Simulation summary

1. Si4C (I-4m2), Sb substituting for Si (site 5 of 5), 6.25% Sb: r²SCAN lattice constant a 3.555 Å, lattice constant c 25.68 Å, mean distance from the doped site to its 4 nearest neighbours 2.491 Å, change in volume per atom 3.061 %
2. Ta$_{5}$NbC$_{3}$ (Cm), vanadium-on-tantalum substitution (site 1 of 5), V doping level: 20%: r²SCAN lattice constant a 15.96 Å, lattice constant b 3.090 Å, lattice constant c 4.893 Å, mean distance from the doped site to its 3 nearest neighbours 2.082 Å, change in volume per atom -3.242 %
3. Hf$_{2}$SSe$_{3}$ (P3m1), phosphorus-on-sulfur substitution (PS), substituted fraction x = 1/4: r2SCAN+D3(BJ) lattice constant a 3.715 Å, lattice constant c 12.08 Å, mean distance from the doped site to its 3 nearest neighbours 2.539 Å, change in volume per atom -1.291 %
4. NiAs-type NiBi: PBEsol lattice constant a 4.105 Å, lattice constant c 5.169 Å, density 11.78 g/cm³, mean distance to the nearest neighbour 2.642 Å, shortest distance between two atoms 2.585 Å [observed: a = 4.07, c = 5.35 Å (NiAs type)]
5. Sn$_{4}$SiGe$_{3}$ (P3m1), silver-on-tin substitution (AgSn) (site 4 of 4), substituted fraction x = 1/16: r²SCAN lattice constant a 4.284 Å, lattice constant c 14.11 Å, mean distance from the doped site to its 4 nearest neighbours 2.515 Å, change in volume per atom -1.132 %
6. rutile GeO2 (P42/mnm), Ag substituting for Ge, 1 in 8: PBEsol lattice constant a 4.463 Å, lattice constant c 2.928 Å, mean distance from the doped site to its 6 nearest neighbours 2.024 Å, change in volume per atom 3.126 %
7. La$_{2}$IrAgSb$_{2}$ (R3m), lead-on-silver substitution (PbAg), substituted fraction x = 1/4: PBE lattice constant a 4.740 Å, lattice constant c 26.71 Å, mean distance from the doped site to its 8 nearest neighbours 3.266 Å, change in volume per atom 3.218 %
8. CsKO (F-43m): LDA lattice constant a 6.594 Å
9. Zn$_{3}$CdTe$_{4}$ (P$\bar{4}$3m): r²SCAN lattice constant a 6.225 Å, density 5.639 g/cm³, mean distance to the nearest neighbour 2.679 Å, mean distance from Te to its 4 nearest neighbours 2.697 Å
10. TaNb$_{3}$Ru$_{4}$, thin film exposing the (010) face, roughly 12 angstroms thick, using the ordered phase's crystallographic axes: PBEsol lattice constant a 3.054 Å, lattice constant b 6.808 Å, mean distance to the nearest neighbour 2.615 Å, height between the outermost atoms 11.00 Å
11. YSc$_{2}$N$_{3}$ (P2/m), carbon-on-nitrogen substitution (CN) (site 4 of 4), substituted fraction x = 1/12: r²SCAN lattice constant a 5.710 Å, lattice constant b 3.300 Å, lattice constant c 8.085 Å, mean distance from the doped site to its 6 nearest neighbours 2.344 Å, change in volume per atom 0.921 %
12. ScCuSi (P$\bar{6}$2m): PBE lattice constant a 6.425 Å, lattice constant c 3.949 Å [observed: a = 6.426, c = 3.922 Å (Fe2P type, X-ray powder diffraction)]
13. Zn$_{2}$SSe (Pmn2$_{1}$): PBE lattice constant a 3.948 Å, lattice constant b 7.907 Å, lattice constant c 5.575 Å
14. PdSeS (Pca21): PBEsol lattice constant a 5.753 Å, lattice constant b 5.684 Å, lattice constant c 7.072 Å, density 6.245 g/cm³, mean distance to the nearest neighbour 2.278 Å, shortest distance between two atoms 2.246 Å
15. Na$_{2}$Cu$_{4}$S$_{3}$ (C2/m): r²SCAN lattice constant a 15.96 Å, lattice constant b 3.798 Å, lattice constant c 10.20 Å [observed: a = 15.63, b = 3.86, c = 10.33 Å (diffraction, on the paper's own axes)]
16. LaSbTe, thin film exposing the (100) face, roughly 9 angstroms thick, using the ordered phase's crystallographic axes: PBEsol lattice constant a 4.362 Å, lattice constant b 9.477 Å, mean distance to the nearest neighbour 3.036 Å, height between the outermost atoms 7.157 Å